First-principles data

When BiGaSe₃ (Ama2) is calculated with HSE06+D3, the volume is 27.4 Å³/atom. We ran vdW-DF-cx on NbPdTe₅ (Cmcm) and found that its volume is 27.0 Å³/atom. We ran r2SCAN meta-GGA on Y2O2(SeO3) (P21/c) and found that its volume is 16.1 Å³/atom. When SrIn₂Se₄ (Fddd) is calculated with r²SCAN+rVV10, the volume is 29.1 Å³/atom. When cesium graphite (P6/mmm) is calculated with r2SCAN meta-GGA, the volume is 14.3 Å³/atom. When Al₅As₃S₃ (Pmm2) is calculated with r²SCAN+rVV10, the volume is 22.6 Å³/atom. When La₃BeAlS₇ (P6₃) is calculated with r2SCAN meta-GGA, the volume is 22.5 Å³/atom. We ran r2SCAN meta-GGA on Li4Zr3S8 (R-3m) and found that its volume is 19.1 Å³/atom. We ran r2SCAN meta-GGA on Fe5Al6 (I4/mmm) and found that its volume is 12.3 Å³/atom. We ran r2SCAN meta-GGA on NdPdSb (P6₃/mmc) and found that its volume is 24.4 Å³/atom. When AlTe (P63/mmc) is calculated with r²SCAN+rVV10, the volume is 31.4 Å³/atom. We ran r²SCAN+rVV10 on Bi3InO6 (R-3) and found that its volume is 16.2 Å³/atom. When scheelite-type cesium pertechnetate (I4₁/a) is calculated with r2SCAN meta-GGA, the volume is 21.3 Å³/atom. We ran r2SCAN meta-GGA on Mg₃Ag₄ (I4/mmm) and found that its volume is 17.9 Å³/atom. We ran r2SCAN meta-GGA on La2In (P63/mmc) (no spin) and found that its volume is 32.8 Å³/atom. When orthorhombic Ruddlesden–Popper La4310 (Cmce) is calculated with r2SCAN meta-GGA, the volume is 12.2 Å³/atom. In experiments on it, the volume is 12.16 Å³/atom (diffraction). When inverse spinel NFO (Imma) is calculated with r²SCAN+U, the volume is 10.4 Å³/atom. When Sc₃SnB (Pm-3m) is calculated with r2SCAN meta-GGA, the volume is 20.1 Å³/atom. In the lab, it shows a volume of 19.10 Å³/atom (diffraction). When potassium metatitanate (Cmcm) is calculated with r²SCAN+rVV10, the volume is 15.6 Å³/atom. We ran r²SCAN+rVV10 on Zr3TiO (Pm-3m) and found that its volume is 17.8 Å³/atom. When K₂Lu(CO₃)(PO₄) (P2₁/m) is calculated with r2SCAN meta-GGA, the volume is 16.4 Å³/atom. We ran GGA-PBEsol on Sr₃AlAs₃ (Cmce) and found that its volume is 28.0 Å³/atom. Experimentally, Sr3AlAs3 (Cmce) has a volume of 28.48 Å³/atom (200 K, diffraction). We ran r²SCAN+rVV10 on MgV₈O₂₀ (Pm) and found that its volume is 12.2 Å³/atom. When Hf2CSb (P63/mmc) is calculated with r2SCAN meta-GGA, the volume is 17.3 Å³/atom. When fcc thorium (without spin polarization) is calculated with r²SCAN+rVV10, the volume is 31.3 Å³/atom. In the lab, Th (Fm-3m) shows a volume of 32.86 Å³/atom (diffraction). When Ba₂₄Sr₁₁TiO₃₆ (P1) is calculated with r2SCAN meta-GGA, the volume is 19.8 Å³/atom. We ran r2SCAN meta-GGA on CoTi₂Se₄ (C2/m) and found that its volume is 19.0 Å³/atom. When PdAu₂Te₆ (P-31m) is calculated with r²SCAN+rVV10, the volume is 25.4 Å³/atom. We ran r²SCAN+rVV10 on Dy₁₂Ge₅S₂₈ (P1) and found that its volume is 21.1 Å³/atom. We ran r2SCAN meta-GGA on Be₂GeSiN₄ (I-4) and found that its volume is 8.8 Å³/atom. We ran r2SCAN meta-GGA on Mo2Ir2PtB5 (Amm2) and found that its volume is 10.9 Å³/atom. When HfTaN₂ (P6₃/mmc) (without spin polarization) is calculated with r2SCAN meta-GGA, the volume is 11.1 Å³/atom.